AgUVO6 (P21/c): theory against experiment

Volume: calculated: r2SCAN+rVV10 13.76 Å³/atom; r2SCAN+U 14.55 Å³/atom; DFT-r2SCAN 14.58 Å³/atom | lab: 14.01 Å³/atom (diffraction)